As measured, Mg2Pb (Fm-3m) has a = 6.836 Å (300 K). When Mg2Pb [Fm-3m] is calculated with BLYP, the lattice constant a is 7.006 Å.

When BaS (Fm-3m) is measured, a = 6.384 Å. When B1 barium sulphide is calculated with r2SCAN+rVV10, the lattice constant a is 6.392 Å.

In the lab, Ca2Fe2O5 (Pnma) shows a = 5.425, b = 14.769, c = 5.598 Å (diffraction, on the paper's own axes). We ran LAK on orthorhombic Ca₂Fe₂O₅ (dicalcium ferrite) [Pnma] and found that its lattice constant a is 5.475 Å, its lattice constant b is 14.786 Å and its lattice constant c is 5.614 Å.

Measurements on TaTlS3 (Pnma) find a = 9.228, b = 3.503, c = 14.209 Å (diffraction, on the paper's own axes). When orthorhombic TaTlS₃ [Pnma] is calculated with r2SCANh, the lattice constant a is 9.347 Å, the lattice constant b is 3.518 Å and the lattice constant c is 14.448 Å.

We ran r2SCAN+D4 on fcc caesium and found that its lattice constant a is 7.896 Å.

As measured, AgLaSb2 (P4/nmm) has a = 4.39, c = 10.84 Å (tetragonal high-temperature phase). When tetragonal AgLaSb₂ [P4/nmm] is calculated with r2SCAN+D3, the lattice constant a is 4.379 Å and the lattice constant c is 10.965 Å.

As measured, AuTi3 (Pm-3n) has a = 5.096 Å (A15, X-ray diffraction). When A15 AuTi₃ is calculated with r2SCAN+D3, the lattice constant a is 5.053 Å.

Experimentally, EuF3 (Pnma) has a = 6.616, b = 7.013, c = 4.392 Å (diffraction, on the paper's own axes). When orthorhombic europium trifluoride is calculated with BLYP, the lattice constant a is 6.419 Å, the lattice constant b is 7.119 Å and the lattice constant c is 5.056 Å.

Experiment gives PbCO3 (Pnma) a = 6.147, b = 5.183, c = 8.499 Å (diffraction, on the paper's own axes). When aragonite-type lead(II) carbonate is calculated with vdW-DF3-opt2, the lattice constant a is 6.073 Å, the lattice constant b is 5.201 Å and the lattice constant c is 8.526 Å.

We ran B3LYP on Tl2Te3 [Cc] (remark: it relaxed far from the starting structure) and found that its lattice constant a is 12.807 Å, its lattice constant b is 7.493 Å, its lattice constant c is 11.274 Å and its cell angle β is 123.72 degrees.

In the lab, Sn3CdCs2Se8 (P212121) shows a = 7.934, b = 12.734, c = 18.539 Å (293 K, diffraction, on the paper's own axes). We ran PBE on orthorhombic Sn₃CdCs₂Se₈ [P2₁2₁2₁] and found that its lattice constant a is 8.160 Å, its lattice constant b is 13.743 Å and its lattice constant c is 18.909 Å.

Experimentally, LiI (Fm-3m) has a = 6 Å (rock salt, X-ray diffraction). When cubic lithium iodide is calculated with r2SCAN, the lattice constant a is 6.023 Å.

Experimentally, KNb3O8 (Cmcm) has a = 3.799, b = 21.16, c = 8.903 Å (diffraction, on the paper's own axes). We ran r2SCAN on KNb3O8 [Cmcm] and found that its lattice constant a is 3.796 Å, its lattice constant b is 21.366 Å and its lattice constant c is 8.960 Å.

As measured, BiSeI (Pnma) has a = 8.697, b = 4.221, c = 10.574 Å (293 K, diffraction, on the paper's own axes). When orthorhombic BiSeI (bismuth selenide iodide) [Pnma] is calculated with r2SCAN-L, the lattice constant a is 8.942 Å, the lattice constant b is 4.260 Å and the lattice constant c is 11.036 Å.

When EuAuSb (P63/mmc) is measured, a = 4.669, c = 8.486 Å. We ran HSE06 on EuAuSb [P63/mmc] and found that its lattice constant a is 4.707 Å and its lattice constant c is 8.623 Å.

Experiment gives K2Cd(CN)4 (Fd-3m) a = 12.8 Å (spinel). When cubic K₂Cd(CN)₄ (potassium cadmium cyanide) [Fd-3m] is calculated with revPBE, the lattice constant a is 13.356 Å.